crystal	symmetry	system	method	remark	result	experimental value
Ca<sub>2</sub>Au<sub>3</sub>Si	R-3m	-	PET-MAD-S 1.6 (machine-learned potential)	-	elastic tensor component C<sub>44</sub> 25.69 GPa; Poisson's ratio ν<sub>H</sub> in the Hill approximation 0.319; longitudinal acoustic velocity (polycrystalline average) 3.495 km s⁻¹; polycrystalline transverse sound velocity 1.803 km s⁻¹; elastic Debye temperature θ<sub>D</sub> 221.0 K	-
Te<sub>4</sub>O<sub>4</sub>Se<sub>3</sub>S	Cm	-	rVV10	-	electron effective mass m* 0.22 m₀	-
Ca<sub>2</sub>LaNbO<sub>6</sub>	I4/m	-	MN12-SX	-	calculated minimum vertical band gap 4.863 eV	-
CdSnSTe	Cm	-	PET-OMat-S (machine-learned potential)	-	average volume per atom 32.7 Å^3/atom	-
InGa<sub>4</sub>As<sub>5</sub>	R3m	-	PET-MAD-S 1.6+D3(BJ) (machine-learned potential)	-	Hill shear modulus 36.81 GPa; Hill-averaged Young's modulus 92.36 GPa; elastic tensor component C<sub>11</sub> 116.8 GPa; elastic tensor component C<sub>12</sub> 37.27 GPa; elastic tensor component C<sub>13</sub> 31.01 GPa; elastic tensor component C<sub>33</sub> 132.6 GPa	-
SiO<sub>2</sub>	P2<sub>1</sub>/c	ε<sub>biax</sub> = -1.5% in the (100) plane	DFT (PBEsol)	-	lowest zone-centre optic mode frequency (negative when imaginary) 21.75 cm-1; mean clamped-ion dielectric constant 2.279; static refractive index n(0) averaged over directions 1.510	unstrained SiO2 (amorphous): electronic permittivity 2.13 (293 K, square of refractive index); unstrained SiO2 (quartz, P3121): refractive index 1.5 (at 2000 nm)
NaNiO<sub>2</sub>	P2<sub>1</sub>/c	strained +3% in shear between [100] and [010]	r2SCAN+rVV10	-	net spin moment 0.25 μB/atom	-
WSi2C3	Imm2	+1.5% uniaxial strain along [001]	HSE06 hybrid DFT	-	calculated VBM–CBM gap 0.00 eV	-
Mg<sub>2</sub>OS	Pmmn	-	WC	-	calculated VBM–CBM gap 3.21 eV	-
Al<sub>3</sub>B<sub>2</sub>As<sub>5</sub>	R3m	ε<sub>biax</sub> = -1.2% in the (10-10) plane	MS0	-	strain energy per atom 3.759 meV atom⁻¹; mean in-plane stress σ<sub>∥</sub> (positive = tensile) -2.620 GPa	-
Mg<sub>4</sub>InGaSb<sub>2</sub>N<sub>8</sub>	Pm	-	DFT (PBEsol)	-	calculated VBM–CBM gap 1.19 eV	-
NaCl-type GaTe	-	ε<sub>biax</sub> = +2.25% in the (001) plane	HSE06 hybrid DFT	without LO-TO splitting	ω<sub>max</sub>(Γ) 124 cm-1	unstrained GaTe (monoclinic layered, C2/m): highest zone-centre phonon 283 cm⁻¹ (single crystal, 300 K, micro-Raman)
YC<sub>2</sub>	P6/mmm	-	HSE06 hybrid DFT	-	calculated VBM–CBM gap 0.00 eV	YC2 (I4/mmm): band gap 0 eV (a metal, no gap)
Mg4N2Se	Cmcm	-	HSE06 hybrid DFT	-	calculated VBM–CBM gap 1.84 eV	-
ZrRuCoGa	F-43m	-	PET-OMat-S (machine-learned potential)	-	longitudinal acoustic velocity (polycrystalline average) 5.625 km s⁻¹; polycrystalline transverse sound velocity 2.972 km s⁻¹; elastic Debye temperature θ<sub>D</sub> 402.9 K	-
BaCaIr<sub>2</sub>N<sub>2</sub>	P-4m2	-	r2SCAN meta-GGA	-	ρ<sub>ab</sub> (phonon-limited, 300 K) 3.326 uOhm cm; total EPC strength λ 0.138	-